Simulation summary

* HfTiS4 [P2/m], shear strain of +0.75% between the [010] and [001] directions: HSE06 theoretical minimum direct band gap 1.024 eV
* Ga4PAs2Sb [Pmm2]: r²SCAN volume per atom 23.5 Å3/atom
* Dy3LaCo2Al6 [P63/mmc]: PBE a-axis lattice constant 8.985 angstrom, cell parameter along the c axis 7.140 angstrom
* Nb5C2N3 [Immm]: LDA (remark: doubtful: it includes the strain energy of another functional's geometry) E_form -1.24 eV/atom
* LaScSi2O7 [C2], +2.4% biaxial strain in the (010) plane: r²SCAN CBM effective mass 2.27 m_0
* Ga2AlN3 [P3m1], at 6 GPa: PBEsol (V − V0)/V0 -2.871 %
* Hf3Ta3BC5 [Cm], -1.6% isotropic strain within the (001) plane: r²SCAN electronic density of states near the Fermi level (within about 0.4 eV) 0.244 states/eV per atom
* In3PAsSb [Imm2]: SevenNet-0 (machine-learned potential) E_form -0.16 eV/atom
* GaSc3N4 [P-6m2]: PET-OMAD-S (machine-learned potential) volume per atom 12.6 Å3/atom
* BaSrF2Cl2 [R-3m]: PBE (remark: doubtful) directionally averaged hole effective mass (harmonic mean) 4.667 m_0
* alpha-germanium(IV) nitride, P = 8 GPa: PBEsol (remark: without LO-TO splitting) top zone-centre optical mode 919 1/cm [experimental value: Ge3N4 (Fd-3m) at ambient pressure: highest zone-centre phonon 854 cm⁻¹ (polycrystal, Raman)]
* Mn2ZnAl [P4/mmm], uniaxially strained by +0.8% along [001]: PBEsol electronic density of states near the Fermi level (within about 0.2 eV) 0.685 states/eV per atom, mean Fermi speed 3.743 10⁵ m/s, spin polarization near the Fermi level -45.84 %, largest local magnetic moment (spin contribution) 2.463 μ_B, energy difference ΔE with respect to the unstrained lattice 0.143 meV atom⁻¹, uniaxial stress (+ tensile, − compressive) 0.847 GPa
* CuNiF4 [Cmmm], -1.5% uniaxial strain along [100]: PBE (remark: doubtful) longest F–neighbour distance in the first coordination sphere 2.108 angstrom, mean transverse strain ε_trans 0.371 %
* PbSi5C5Sn [P3m1]: PBEsol volumetric mass density 5.241 g/cc, mean nearest-neighbour (NN) spacing 1.983 angstrom, a-axis lattice constant 3.165 angstrom, cell parameter along the c axis 19.23 angstrom, ⟨d⟩ from the Pb site to its 4 NNs 3.072 angstrom
* Au2CuSn3 [P63/mcm]: PBEsol electronic density of states near the Fermi level (within about 0.4 eV) 0.356 states/eV per atom
* Mo2PtNi [Pmmm], cell parameters taken from Fe2PtNi: PBEsol theoretical band gap 0.00 eV
* Ta4Mo2RuCo [R-3m], -2% biaxial strain in the (0001) plane: MACE-MPA-0 (machine-learned potential) energy difference ΔE with respect to the unstrained lattice 17.38 meV atom⁻¹, average in-plane normal stress (+ tensile, − compressive) -8.839 GPa
* ScInGa2O6 [Cm]: SevenNet-0+D3(BJ) (machine-learned potential) Hill-averaged shear modulus GH 34.91 GPa, E_Hill 95.31 GPa, νH 0.365, polycrystalline longitudinal elastic wave velocity vl 5.520 km s⁻¹, transverse wave speed cT in a polycrystalline solid 2.545 km s⁻¹, elastic-constant Debye temperature TD 371.1 K
* Hf2Nb2VC5 [R3m], P = 4.5 GPa: SCAN electronic density of states near the Fermi level (within about 0.2 eV) 0.315 states/eV per atom
* akimotoite (magnesium metasilicate) [R-3], uniaxially strained by +2% along [0001]: HSE06@PBE theoretical minimum direct band gap 7.932 eV [experimental value: unstrained MgSiO3 (enstatite, Pbca): band gap 8.8 eV (300 K, normal-incidence specular reflectance)]
* zirconium titanate (ZrTiO4) [Cmmm], shear strain of +1.5% between the [100] and [001] directions: HSE06 theoretical minimum direct band gap 3.796 eV [experimental value: unstrained ZrTiO4 (alloy, Pbcn): band gap 3.65 eV (diffuse reflectance at room temperature)]
* TaNbP2 [Cm], -0.8% isotropic strain within the (010) plane: PBEsol theoretical band gap 0.00 eV
* LaPt3B [P6/mmm], +1.6% isotropic strain within the (0001) plane: MACE-MPA-0 (machine-learned potential) volume per atom 17.4 Å3/atom
* TaW7N8 [Fmm2], cell parameters taken from TaNb7N8: PBEsol mean nearest-neighbour (NN) spacing 2.208 angstrom, ⟨d⟩ from the W site to its 6 NNs 2.215 angstrom